Simulation summary

With DFT-PBEsol, we obtain for CaF2 (Pnma) a calculated smallest direct gap of 7.668 eV. Measurements on CaF2 (Fm-3m) find a smallest direct gap of 12.1 eV (far-UV reflectance).
With DFT-PBEsol, we obtain for Sc3Al2N5 (R-3m) (-1.2% biaxial strain in the (0001) plane) a lattice constant a of 3.022 Å, a lattice constant c of 37.28 Å, a density of 4.375 g/cm³, a mean distance to the nearest neighbour of 2.122 Å, a shortest distance from Sc to its first shell of neighbours of 2.184 Å and a longest distance from Sc to its first shell of neighbours of 2.187 Å.
Calculations on ordered Ta₀.₅Nb₀.₅P (Imm2) (ε_biax = -1.2% in the (010) plane) with DFT-PBE (remark: without LO-TO splitting) yield a highest zone-center phonon frequency of 398 cm⁻¹.
Calculations on InGa₂PAs₂ (P3m1) with DFT-PBE yield a formation energy of -0.3 eV per atom.
With DFT-PBEsol, we obtain for Mg₂PdAl (F4̄3m) a density of 4.611 g/cm³, a mean distance to the nearest neighbour of 2.771 Å, a lattice constant a of 6.400 Å and a mean distance from the Mg site to its 8 nearest neighbours of 2.771 Å.
Calculations on ordered Hg₀.₅Zn₀.₅Se (P3m1) with TPSS yield a volume of 27 Å³ per atom.
With DFT-PBEsol, we obtain for CuZn₂GaS₄ (I4̄2m) (uniaxial strain ε = -1% along [001]) a lattice constant a of 5.339 Å, a lattice constant c of 10.49 Å, a density of 4.357 g/cm³, a mean distance to the nearest neighbour of 2.286 Å, a shortest distance from Ga to its first shell of neighbours of 2.290 Å and a longest distance from Ga to its first shell of neighbours of 2.290 Å. In experiments on unstrained CuZn2GaS4 (I-42m), a = 5.363, c = 10.587 Å (299 K, diffraction).
With AM05, we obtain for VHfSi₂ (Pmmm) (lattice fixed to that of VTiSi₂) a density of states within about 0.2 eV of the Fermi level of 0.589 states/eV per atom and a mean Fermi velocity of 4.391 10⁵ m/s.
Calculations on Pb₄SSeTe₂ (Pm) with DFT (LDA) (remark: doubtful) yield a hole mass (harmonic mean over directions) of 0.186 m_e.
With DFT-PBE, we obtain for TlRbSn₂I₆ (P4/mmm) a mean electron effective mass of 0.09 electron masses.
Calculations on Mg3ZnO4 (Cmmm) (+2.4% biaxial strain in the (001) plane) with GW (G0W0@PBE) yield a calculated smallest direct gap of 5.274 eV.
With SevenNet-0 (machine-learned potential), we obtain for MgCdZnO₃ (P3m1) (remark: without LO-TO splitting) a highest zone-center phonon frequency of 568 cm⁻¹.
With DFT (r2SCAN), we obtain for Mg₃ZnS₂Se₂ (I4/mmm) (uniaxial strain ε = +0.75% along [100]) a mean electron effective mass of 0.27 electron masses.
Calculations on HfZrTiN₃ (P3m1) (uniaxial strain ε = +1.6% along [112̄0]) with AM05 yield a density of states within about 0.2 eV of the Fermi level of 0.339 states/eV per atom.
With DFT-PBEsol, we obtain for Mo₂Re (Fmmm) a longest distance from Mo to its first shell of neighbours of 2.707 Å.
Calculations on Be₂Zn₃S₃Se₂ (R3m) (ε_biax = -1.5% in the (0001) plane) with DFT-PBEsol yield a calculated band gap of 1.9 eV.
With PBE+D3(BJ), we obtain for B2 cesium bromide a static dielectric constant of 8. When it is measured, the static permittivity is 6.38 (CsCl structure, 298 K, at 1.6 kHz).
Calculations on HfMo₅CN₅ (P3m1) with DFT-PBE yield a density of states within about 0.4 eV of the Fermi level of 0.410 states/eV per atom.
With DFT (r2SCAN), we obtain for a two-dimensional crystal of CdI₂ (cadmium iodide) a mean electron effective mass of 0.48 electron masses.
Calculations on CrCuAs (P-62m) with DFT (r2SCAN) (remark: not the ground state) yield a net magnetic moment of 1.3 μB per atom.
With GFN1-xTB (tight binding), we obtain for PbC11 (P-6m2) (remark: without LO-TO splitting) a highest zone-center phonon frequency of 2446 cm⁻¹.
Calculations on beta-tridymite silica (uniaxial strain ε = +2.4% along [112̄0]) with DFT (LDA) yield a volume of 17 Å³ per atom. In experiments on unstrained SiO2 (P63/mmc), the volume is 15.23 Å³/atom (diffraction).
Calculations on HfSn₃S₇Se (P3m1) (under an applied pressure of 1.5 GPa) with PBE+D3(BJ) yield a change in volume of -4.149 %.
With DFT-PBEsol, we obtain for In4GaAs5 (R3m) (at 1 GPa) a lattice constant a of 4.225 Å, a lattice constant c of 51.80 Å, a density of 5.620 g/cm³, a mean distance to the nearest neighbour of 2.565 Å, a shortest distance from Ga to its first shell of neighbours of 2.443 Å and a longest distance from Ga to its first shell of neighbours of 2.541 Å.
With MACE-MPA-0 (machine-learned potential), we obtain for CrFeNi₂ (P4mm) a volume of 11 Å³ per atom.
Calculations on Ru₃Ir₂Co (P3̄m1) (uniaxial strain ε = +0.75% along [0001]) with PET-OMat-S (machine-learned potential) yield a volume of 14 Å³ per atom.
Calculations on HfZr3O8 (C2/m) with DFT-PBE yield a lattice constant a of 11.98 Å, a lattice constant b of 3.611 Å, a lattice constant c of 6.254 Å, a density of 7.234 g/cm³, a mean distance to the nearest neighbour of 2.203 Å and a β of the conventional cell of 100.0 °.
With DFT-PBEsol, we obtain for PbSnSSe (R3m) (ε_biax = -1% in the (0001) plane) a volume of 26 Å³ per atom.
Calculations on GeSiCSn (R3m) (-1.2% biaxial strain in the (10-10) plane) with DFT-PBE yield a lattice constant a of 3.734 Å, a lattice constant c of 37.64 Å, a density of 5.133 g/cm³, a mean distance to the nearest neighbour of 2.165 Å, a shortest distance from Si to its first shell of neighbours of 1.908 Å and a longest distance from Si to its first shell of neighbours of 2.392 Å.
Calculations on Ni₃Fe (Pmmn) with DFT-PBEsol yield a density of states within about 0.2 eV of the Fermi level of 0.870 states/eV per atom, a spin polarisation near the Fermi level of -61.48 %, a largest spin moment on one atom of 2.711 μB and an energy relative to the R-3m structure of -59.91 meV/atom. Experimentally, Ni3Fe (Pm-3m) has an ordered moment of 3 μB (for Fe, ordered alloy, approximate value, neutron scattering).
With Stillinger-Weber (force field), we obtain for Zn3SSe2 (Imm2) a volume of 22 Å³ per atom.
Calculations on Co (Fm-3m) (spins alternating (001) planes) with DFT-PBEsol yield a density of states within about 0.4 eV of the Fermi level of 2.163 states/eV per atom, a largest spin moment on one atom of 0.000 μB and an energy relative to the ferromagnetic start of 129.0 meV per Co atom. In the lab, Co (cubic close-packed (fcc), nanocrystalline, Fm-3m) shows an ordered moment of 1.8 μB (film, 21.6 nm, for Co, 300 K, SQUID magnetometry).